Simulation summary

Compound & Space group & Case & Theory & Remark & Result & experimental value \\
\hline
HfSn3O8 & Cmmm & - & optB86b-vdW & - & volume 11.0 Å3/atom & - \\
cubic TlMnF$_{4}$ & P$\bar{4}$3m, #215 & - & revPBE & doubtful: it includes the strain energy of another functional's geometry & enthalpy of formation -2.12 eV atom⁻¹ & - \\
ScIn3N4 & Pm-3m & -4.5% biaxial strain in the (001) plane, other dimensions held & PBEsol & without LO-TO splitting & highest Γ-point phonon frequency 612 1/cm & - \\
ε-ZrH2 & I4/mmm & at 4 GPa & PW91 & - & computed energy band gap 0.00 eV & - \\
CoBr$_{2}$ & - & freestanding sheet & PBE & - & net magnetization 1.00 μB/atom & - \\
cubic SrHfO$_{3}$ & Pm$\bar{3}$m, #221 & under 20 GPa pressure & GLLB-SC & - & computed minimum vertical band gap 7.125 eV & SrHfO3 (Pnma): band gap 6.1 eV (film, spectroscopic ellipsometry) \\
monoclinic Pb$_{3}$CdSe$_{4}$ & C2/m, #12 & (100) in-plane biaxial strain of +3% & GFN1-xTB (tight binding) & - & strain energy 10.51 meV per atom; average in-plane stress (tensile positive) 2.170 GPa & - \\
monoclinic HfZr$_{3}$Si$_{2}$Ge$_{2}$ & Pm, #6 & - & PET-MAD-S 1.6 (machine-learned potential) & - & wavenumber of the lowest-lying optical phonon at the Brillouin zone centre (negative if imaginary) 100.7 1/cm & - \\